First-principles data

At the SevenNet-0+D3(BJ) (machine-learned potential) level, Ag2Bi2O2SSe (P4mm) shows a compression modulus of 78 GPa. According to r²SCAN+D3(BJ), ZnAsS$_3$ (C2/m, No. 12) (under biaxial strain of +1.5% in the (001) plane) has an energy relative to the unstrained structure of 4.316 meV per atom and a direction-averaged in-plane stress σ$_{ip}$ (positive for tension) of 2.177 GPa. According to PET-MAD-S 1.6 (machine-learned potential), BaCaAg2As2 (P-3m1) (-2% biaxial strain in the (11-20) plane) has a lowest ω$_{opt}$(Γ) (< 0 if imaginary) of 56.18 cm⁻¹. At the r2SCAN meta-GGA level, Heusler Co2MnGa (Fm-3m) (+4.5% uniaxial strain along [111]) shows a volume of 11.8 Å3/atom. According to PET-OMat-S (machine-learned potential), AlNb$_2$Ru$_3$ (P4/mmm, No. 123) has a compression modulus of 220 GPa. According to HSE06 hybrid DFT, CuHg2InSe4 (I-4) (-0.5% biaxial strain in the (001) plane) has a calculated minimum direct band gap of 0.290 eV, an energy relative to the unstrained structure of 0.282 meV per atom and a direction-averaged in-plane stress σ$_{ip}$ (positive for tension) of -0.310 GPa. At the SCAN0 level, CsScBiH (P3m1, No. 156) shows a volume of 34.4 Å3/atom. According to HSE06 hybrid DFT, Rb$_2$KTlI$_4$ (P2/m, No. 10) ([100] axis strained uniaxially by +1.2%) has a calculated minimum direct band gap of 4.308 eV. According to HSE06 hybrid DFT, Nb2PtAu (I4/mmm) has a volume of 16.5 Å3/atom. According to r2SCAN meta-GGA, SrBi2S6 (P-31m) (+1% uniaxial strain along [1-100]) has a volume of 28.2 Å3/atom. At the HSE12s+SOC level, TiNbWAl (Cmm2) shows a calculated bandgap of 0.00 eV. At the DFT (PBEsol) level, Ti$_3$Cu$_2$NiGaAl$_2$ (Amm2, No. 38) shows a Θ$_D$ (elastic) of 468.2 K. At the DFT (PBEsol) level, PbCd$_3$Se$_3$Te (Pmm2, No. 25) (under biaxial strain of -3% in the (010) plane) shows a calculated minimum direct band gap of 1.361 eV. According to DFT (PBEsol), InGaBi$_2$ (P3m1, No. 156) has a c$_{33}$ of 75.03 GPa, a c$_{44}$ of 14.37 GPa, a Hill-averaged Poisson ratio of 0.310, a speed of sound (longitudinal, polycrystalline) of 2.900 km s⁻¹, a transverse elastic wave velocity in the polycrystal of 1.522 km s⁻¹ and a Θ$_D$ (elastic) of 155.3 K. According to HISS+SOC, CdHg$_2$Zn$_2$Se$_5$ (R3m, No. 160) (under biaxial strain of +3.6% in the (0001) plane) has a volume of 27.3 Å3/atom. According to PET-MAD-S 1.6 (machine-learned potential), KTlBa$_2$Br$_6$ (R3, No. 146) has a volume of 42.7 Å3/atom. At the r2SCAN meta-GGA level, Mg$_2$HfO$_4$ (C2/m, No. 12) (under biaxial strain of -1.5% in the (100) plane) shows an a-axis lattice constant of 11.12 Å, a cell length b of 3.252 Å, a lattice parameter c of 5.056 Å, a volumetric mass density of 5.502 g/cm3, an avg. NN distance r$_{NN}$ of 1.964 Å and a minimum distance from Mg to its nearest neighbors of 1.937 Å. According to DFT (PBEsol), SnSi11 (P-4m2) has a c$_{33}$ of 143.6 GPa, a c$_{44}$ of 66.52 GPa, a Hill-averaged Poisson ratio of 0.238, a calculated Vickers hardness (empirical relation) of 8.354 GPa, a speed of sound (longitudinal, polycrystalline) of 7.576 km s⁻¹ and a transverse elastic wave velocity in the polycrystal of 4.440 km s⁻¹. At the SevenNet-0 (machine-learned potential) level, FeNi2S4 (C2/m) (remark: doubtful: it relaxed to a cell whose proportions differ from the given one's by over 8%) shows a ΔH$_f$ of -0.34 eV/atom. According to RS-DDH, La$_2$ZnPtO$_6$ (R-3, No. 148) has a calculated minimum direct band gap of 3.548 eV. According to r²SCAN+rVV10, CuAg$_2$In (I4/mmm, No. 139) has a volume of 16.6 Å3/atom. At the PET-OMAD-S (machine-learned potential) level, ScHgZnAl (F-43m, No. 216) shows a volume of 17.8 Å3/atom. At the r²SCAN+D3(BJ) level, β-SrBr$_2$ shows a lowest ω$_{opt}$(Γ) (< 0 if imaginary) of 109.8 cm⁻¹. At the TASK level, Cd2Br3Cl3 (C2) (at 1.5 GPa) shows a calculated bandgap of 3.11 eV. According to rigid-ion Morse (force field), NiCr$_2$SnO$_6$ (R3, No. 146) has a compression modulus of 205 GPa. At the evGW0@r²SCAN level, SrCaAgAs (F-43m, No. 216) (remark: doubtful: the gap is so narrow that the bands may be crossed or inverted) shows a calculated minimum direct band gap of 0.110 eV. According to r²SCAN+D3(BJ), As$_4$Se$_3$ (R-3m, No. 166) (at 3 GPa) has a lowest ω$_{opt}$(Γ) (< 0 if imaginary) of 37.76 cm⁻¹. According to HISS, SnIn$_2$S$_2$Te$_2$ (R3m, No. 160) has a calculated bandgap of 0.00 eV. At the HSE06 hybrid DFT level, chalcopyrite ZnSiN$_2$ (at 2.5 GPa) shows a calculated minimum direct band gap of 4.832 eV. According to HSE06 hybrid DFT, Cd$_2$Be$_4$S$_5$Se (R3m, No. 160) has a volumetric mass density of 3.817 g/cm3, an avg. NN distance r$_{NN}$ of 2.163 Å, an a-axis lattice constant of 3.676 Å, a lattice parameter c of 55.78 Å and a Be-site bond length averaged over the 4 nearest neighbours of 2.189 Å. At the revTPSS level, CsRb$_2$Na$_3$P$_2$ (R-3m, No. 166) shows a volume of 36.8 Å3/atom. According to r²SCAN+rVV10, r-BN (R3m) (remark: without LO-TO splitting) has a highest Γ-point phonon frequency of 1364 cm⁻¹. In experiments on it, the highest zone-centre phonon is 1366 cm⁻¹ (rhombohedral, ABC stacking, powder, Raman spectroscopy).